crystal & symmetry & system & functional & remark & net magnetic moment [μB per atom] & observed \\
\hline
Mn$_2$Pt$_3$ & I4/mmm & - & OFR2 & not the ground state & 1.75 & - \\
Heusler Co$_2$GaTi & - & (001) biaxial strain, ε = +1.5% & WC & - & 0.24 & unstrained Co2GaTi (L2_1, Fm-3m): saturation moment per atom 0.188 μB \\
AgFe$_2$Pd$_3$ & P4/mmm & - & DFT-r2SCAN & - & 1.22 & - \\
Fe$_2$GeSiY & I4mm & (001) biaxial strain, ε = -0.75% & mBEEF & doubtful: it relaxed to a cell whose proportions differ from the given one's by over 8% & 1.01 & - \\
O$_4$V$_3$ & I4/mmm & - & DFT-PBEsol & doubtful & 0.13 & - \\
CrIr3 & Pm-3m & - & DFT-PBEsol & - & 0.30 & - \\
Co$_2$LiSn & Fm-3m & lattice fixed to that of Co$_2$FeSn & HSE12s & - & 0.95 & - \\
Al$_2$Co$_3$La & P6/mmm & - & WC & - & 0.11 & - \\
AlMnSi & P4$_2$/mmc & - & HSE12s & - & 1.18 & - \\
α-titanium tribromide & - & - & HISS & - & 0.25 & - \\
CoGaMn$_2$ & F-43m & (001) biaxial strain, ε = +3.6% & DFT-HSE06 & - & 2.46 & unstrained CoGaMn2 (F-43m): saturation moment per atom 0.495 μB (polycrystal, 5 K, SQUID) \\
manganese(II) telluride & Cmc2$_1$ & +2.4% equibiaxial strain in (100), other strain components zero & DFT-PBEsol & - & 0.00 & - \\